Formula  Space group  System  Theory  Remark  Computed energy band gap [eV]  observed
orthorhombic HfTi2V2N5  #71  -  DFT-PBE  -  0.00  -
zinc blende boron phosphide(110)  -  20.9 Å thick film  r2SCAN+rVV10  -  0.58  bulk BP (zinc blende, F-43m): band gap 2.0 eV
ZrTi2Se6  -  sheet  DFT-PBEsol  -  0.00  -
orthorhombic barium chloride(010)  -  4.7 Å thick film  HSE06@PBE  -  7.09  -
tetragonal Cd2SeS  #115  -  HSE06@PBE  -  1.62  -
TaNbO5  P1  -  DFT-PBE  -  2.68  -
cubic CsRbMnHgF6  #216  -  PBEsol+U  -  0.90  -
orthorhombic titanium dioxide(010)  #62  9.4 Å thick film  DFT-HSE06  -  4.49  bulk TiO2 (phase not stated): band gap 3.2 eV (pure)
hexagonal SiGeO4  #186  -  HSE06+D3(BJ)  -  5.96  -
triclinic ScAlBr4Cl2  #2  -  DFT-HSE06  -  3.29  -
monoclinic In4GaAsPSb3  #8  -  PW91  -  0.00  -
hexagonal indium monosulfide  #194  -  PBE+D3(BJ)  -  0.81  InS (Pnnm): band gap 1.9 eV (single crystal, 300 K, optical measurements)
Nb2Se3S  -  sheet  DFT-PBE  -  0.00  -
orthorhombic cesium monosilicide(001)  #63  9.7 Å thick film  DFT-PBEsol  -  0.00  -
tetragonal TiRuNiAl(110)  #99  4.3 Å thick film  DFT (LDA)  -  0.00  -
α-cristobalite GeO2  P41212  -  DFT (LDA)  -  3.30  GeO2 (rutile, P42/mnm): band gap 4.68 eV (10 K, optical absorption)
monoclinic GaAlO3(010)  #9  5.6 Å thick film  r2SCAN+rVV10  -  3.71  GaAlO3 (alloy, R-3c): band gap 6.45 eV (film, XPS energy-loss onset)
zinc-blende ZnS  F-43m  (110) surface, 11.4 Å film  DFT (LDA)  -  2.29  bulk ZnS (β, F-43m): band gap 3.6 eV (0 K)
Mo2TeSSe2  -  2D form  DFT-PBEsol  -  1.48  -
orthorhombic Al3P2As(010)  #44  11.8 Å thick film  HSE06@PBE  -  1.77  -
trigonal Sc2InAlN4(11-20)  #156  3.5 Å thick film  HSEsol  -  2.78  -
α-ferric oxide  -  -  DFT-HSE06  -  2.25  band gap 2.2 eV (hematite, direct)
Ga2AlSb3  P3m1  (11-20) surface, 6.5 Å film  DFT-PBE  -  0.00  -
tetragonal In3NAs2(100)  #119  8.1 Å thick film  HSEsol  doubtful: the step to a band edge, which was taken from another method's bands, may not hold here  0.00  -